First-principles data

According to GGA-PBE, rhombohedral MoTi₂Cr₂N₅ in R3m has a formation energy of -0.91 eV per atom.

According to PET-OMat-S (machine-learned potential), IrNi2Si6 in Immm has a bulk modulus of 163 GPa.

At the CHGNet 0.3.0 (machine-learned potential) level, rhombohedral Sb₂RuFeO₆ in R3 shows a lowest optical phonon at the zone centre (negative if imaginary) of -58.44 cm⁻¹.

At the DFT-LDA level, rhombohedral GaAl₃As₃Sb in R3m shows an elastic constant C33 of 138.2 GPa, an elastic constant C44 of 34.63 GPa, a Poisson's ratio (Hill average) of 0.255, a Vickers hardness (empirical estimate) of 5.996 GPa, a longitudinal speed of sound in a polycrystal of 5.275 km/s and a transverse speed of sound in a polycrystal of 3.023 km/s.

At the HSE06@PBE level, tetragonal LaNbO₄ in P4̄m2 shows a computed band gap of 3.43 eV. In the lab, LaNbO4 (C2/c) shows an optical gap of 4.35 eV (from a fit that allows for excitons, at an unstated temperature, by diffuse reflectance, on a powder).

At the DFT-LDA level, ZrSi5C3Ge3 in P3m1 shows a density of states within about 0.4 eV of the Fermi level of 0.247 states/eV per atom.

At the r²SCAN+rVV10 level, fergusonite YNbO₄ in C2/c shows a hole mass (harmonic mean over directions) of 1.778 m_e.

According to r²SCAN+rVV10, CrMoO6 in P4/mbm (remark: doubtful: it includes the strain energy of another functional's geometry) has a formation energy of -1.62 eV per atom.